First-principles data

r2SCAN run on ThCr2Si2-type LuIr2Si2 (I4/mmm) finished: formation energy = -1.12 eV per atom
r2SCAN run on (100) BaAuGa surface (P2_13) finished: surface energy σ = 0.77 J/m²
r2SCAN run on α-nickel diarsenide finished: volume per atom = 16.0 Å3/atom [experiment: volume 16.03 Å³/atom (diffraction)]
learned potential, on a structure that it relaxed and DFT didn't run on (001) Cu3Al surface (Pmmn) finished: carbon adatom adsorption energy Ead predicted by an ML potential on its own relaxed structure = 4.02 eV, MLIP adsorption energy of CO (MLIP-relaxed structure) = -0.56 eV, ΔE_C* − ΔE_CO* (ML potential, structure optimized with the same potential) = 4.58 eV
r2SCAN run on Cu3GeS3Cl (R3m) finished: calculated smallest direct gap = 0.19 eV
PBE run on Au on As on 3-plane ZnSe on GaAs(110) finished: electron Schottky barrier = 1.57 eV, log₁₀ of the areal density of midgap states = 12.95 per eV and cm², W_sep = 0.571 J/m²
r2SCAN run on wurtzite-stannite Cu2HgGeS4 finished: net magnetization = 0.00 μB/atom
PBEsol run on Zr2RuPtAs2 (P2_1/m) finished: formation energy = -0.99 eV per atom
r2SCAN+D4 run on LiCuTe (P4/nmm) finished: volume per atom = 18.8 Å3/atom
HSE06+D3 run on SnGeO3 (P21/c) finished: calculated band gap = 2.14 eV
r2SCAN run on LaRh3Ge (P4mm) finished: ρ = 9.41 g cm⁻³, formation energy with respect to competing phases = 73 meV/atom, cohesive energy per atom = 5.52 eV per atom, DOS at EF = 0.81 per eV per atom
r2SCAN run on BaSeS (Cc) finished: ρ = 4.32 g cm⁻³, formation energy with respect to competing phases = 18 meV/atom, cohesive energy per atom = 4.14 eV per atom